First-principles data

Mg4Au3Cu [R-3m], (11-20) surface, 11.4 Å film / BEEF-vdW / density of states N(E) averaged over approximately E_F ± 0.2 eV 0.350 states/eV per atom
Al6Fe [Cmcm, orthorhombic] / r2SCAN / calculated energy band gap 0.00 eV
silver aluminate (AgAlO2) [Pna21, orthorhombic] / GW (G0W0 from r²SCAN) / calculated largest gap near E_F 2.477 eV / calculated energy gap between occupied and unoccupied states 2.477 eV [experiment: band gap 2.95 eV (powder)]
RbBrF [I4/mmm] / r2SCAN / average volume per atom 26.7 Å^3/atom
In3Ti2Hf3 [P63/mcm, hexagonal], substitutional Mg on the In site, 8.33% Mg / HSE06 / density of states N(E) averaged over approximately E_F ± 0.4 eV 0.776 states/eV per atom
Ga4ZnMg3 [P-1, triclinic], neutral Zn monovacancy, 32-atom cell / PBEsol / density of states N(E) averaged over approximately E_F ± 0.4 eV 0.371 states/eV per atom
Mn4GaAl5 [C2/m], (100) surface, 5.9 Å film / r2SCAN / mean nearest-neighbour distance 2.563 Å / extent of the slab's atomic coordinates along the surface normal 4.434 Å / shortest interatomic distance 2.509 Å
ZnAg2AsS4 [I-4, tetragonal], substitutional Ge on the As site, 1 in 4 / r2SCAN / cell length a 5.804 Å / cell length c 10.47 Å / mean distance between the dopant and its 4 nearest neighbours 2.242 Å / ΔV_atom/V_atom -0.871 %